Ag2ZnGeS2Se2 (No. 42) by r²SCAN => V/N 23.1 Å^3/atom
Ge3Sn4 (No. 164) by r²SCAN => V/N 24.7 Å^3/atom
Sc6C (No. 162) by HISS => V/N 22.6 Å^3/atom
cubic TiS2 (Fd-3m), -1.6% uniaxial strain along [001] by r2SCAN-L => V/N 19.4 Å^3/atom [experiment: unstrained TiS2 (C2/m): volume 39.12 Å³/atom (diffraction)]